Simulation summary

O-form P<sub>2</sub>O<sub>5</sub> was studied in G0W0 from r2SCAN, where its lowest direct r2SCAN+G0W0 bandgap equals 9.77 eV and its E<sub>g</sub>,dir − E<sub>g</sub> (G0W0 on r2SCAN) equals 0.00 eV.
Ba2SiS4 (space group P21/m) was studied in G0W0 from r2SCAN, where its lowest direct r2SCAN+G0W0 bandgap equals 4.93 eV and its E<sub>g</sub>,dir − E<sub>g</sub> (G0W0 on r2SCAN) equals 0.03 eV.
Within G0W0 from r2SCAN, WP<sub>8</sub>O<sub>14</sub> (space group R-3m) (start: r²SCAN) is found to have a lowest direct r2SCAN+G0W0 bandgap of 4.63 eV and an E<sub>g</sub>,dir − E<sub>g</sub> (G0W0 on r2SCAN) of 0.04 eV.
Mg2PI (space group P-3m1) (start: r²SCAN) was studied in G0W0 from r2SCAN, where its lowest direct r2SCAN+G0W0 bandgap equals 4.13 eV and its E<sub>g</sub>,dir − E<sub>g</sub> (G0W0 on r2SCAN) equals 0.34 eV.
RuC<sub>2</sub>O<sub>2</sub>Cl<sub>2</sub> (space group C2/c) was studied in G0W0 from r2SCAN, where its lowest direct r2SCAN+G0W0 bandgap equals 5.04 eV and its E<sub>g</sub>,dir − E<sub>g</sub> (G0W0 on r2SCAN) equals 0.00 eV.
Within G0W0 from r2SCAN, monoclinic Li<sub>2</sub>ZrO<sub>3</sub> (space group C2/c) (start: r²SCAN) is found to have a lowest direct r2SCAN+G0W0 bandgap of 6.33 eV and an E<sub>g</sub>,dir − E<sub>g</sub> (G0W0 on r2SCAN) of 0.02 eV. As measured, Li2ZrO3 (C2/c) has a smallest direct gap of 5.5 eV (powder, UV-vis diffuse reflectance).
α-Zn<sub>2</sub>V<sub>2</sub>O<sub>7</sub> was studied in G0W0 from r2SCAN, where its lowest direct r2SCAN+G0W0 bandgap equals 4.67 eV and its E<sub>g</sub>,dir − E<sub>g</sub> (G0W0 on r2SCAN) equals 0.11 eV.
Within G0W0 from r2SCAN, sulvanite-type Cu3VTe4 (space group P-43m) (start: r²SCAN) is found to have a lowest direct r2SCAN+G0W0 bandgap of 1.44 eV and an E<sub>g</sub>,dir − E<sub>g</sub> (G0W0 on r2SCAN) of 0.27 eV.
AcWO<sub>4</sub>Cl (space group P2<sub>1</sub>/c) (start: r²SCAN) was studied in G0W0 from r2SCAN, where its lowest direct r2SCAN+G0W0 bandgap equals 6.32 eV and its E<sub>g</sub>,dir − E<sub>g</sub> (G0W0 on r2SCAN) equals 0.03 eV.
Cs<sub>3</sub>TaS<sub>4</sub> (space group Pnma) was studied in G0W0 from r2SCAN, where its lowest direct r2SCAN+G0W0 bandgap equals 4.88 eV and its E<sub>g</sub>,dir − E<sub>g</sub> (G0W0 on r2SCAN) equals 0.00 eV.
ordered BSe<sub>0.5</sub>S<sub>0.5</sub> (space group R3m) (start: r²SCAN) was studied in G0W0 from r2SCAN, where its lowest direct r2SCAN+G0W0 bandgap equals 4.47 eV and its E<sub>g</sub>,dir − E<sub>g</sub> (G0W0 on r2SCAN) equals 1.41 eV.
Ba<sub>4</sub>Sb<sub>2</sub>O (space group I4mm) (start: r²SCAN) was studied in G0W0 from r2SCAN, where its lowest direct r2SCAN+G0W0 bandgap equals 1.56 eV and its E<sub>g</sub>,dir − E<sub>g</sub> (G0W0 on r2SCAN) equals 0.00 eV.
calcite-type InBO<sub>3</sub> (start: r²SCAN) was studied in G0W0 from r2SCAN, where its lowest direct r2SCAN+G0W0 bandgap equals 6.04 eV and its E<sub>g</sub>,dir − E<sub>g</sub> (G0W0 on r2SCAN) equals 0.49 eV.
Within G0W0 from r2SCAN, ordered LiGa<sub>0.25</sub>Al<sub>0.75</sub>TeSe (space group P1) (start: r²SCAN) is found to have a lowest direct r2SCAN+G0W0 bandgap of 3.83 eV and an E<sub>g</sub>,dir − E<sub>g</sub> (G0W0 on r2SCAN) of 0.20 eV.
Rb<sub>3</sub>ScAs<sub>2</sub> (space group Ibam) (start: r²SCAN) was studied in G0W0 from r2SCAN, where its lowest direct r2SCAN+G0W0 bandgap equals 1.60 eV and its E<sub>g</sub>,dir − E<sub>g</sub> (G0W0 on r2SCAN) equals 0.00 eV.
LiMgAlSi3As6 (space group P21) (start: r²SCAN) was studied in G0W0 from r2SCAN, where its lowest direct r2SCAN+G0W0 bandgap equals 1.99 eV and its E<sub>g</sub>,dir − E<sub>g</sub> (G0W0 on r2SCAN) equals 0.00 eV.